First-principles data

Compound & Space group & System & measured & Theory & Remark & Volume [Å³/atom] \\
\hline
GaPSSe₃ & P1 & +0.5% biaxial strain in the (001) plane & - & vdW-DF3-opt1 & - & 24.5 \\
Ag₄TeS₇ & P1 & +2.4% biaxial strain in the (001) plane & - & PBEsol & - & 21.8 \\
Cr₂AlGaS₆ & Cm & - & - & LDA & - & 18.1 \\
PdAlTe4 & C2/m & -0.8% biaxial strain in the (001) plane & - & PET-OMAD-S (machine-learned potential) & - & 24.9 \\
BaZrO3 & I4/mcm & - & BaZrO3 (Pm-3m): volume 14.73 Å³/atom (diffraction) & rigid-ion Morse (force field) & doubtful & 14.8 \\
KRb₂Cu₃P₂ & R3̄m & - & - & PET-OMAD-S (machine-learned potential) & - & 24.4 \\
Ba₃Sc₂ZrO₉ & P3̄m1 & +4.5% biaxial strain in the (11-20) plane & - & MACE-MPA-0 (machine-learned potential) & - & 15.8 \\
orthorhombic tridymite (SiO2) & C2221 & +0.8% uniaxial strain along [100] & unstrained SiO2 (C2221): volume 15.08 Å³/atom (diffraction) & PET-OMAD-S+D3(BJ) (machine-learned potential) & - & 14.5 \\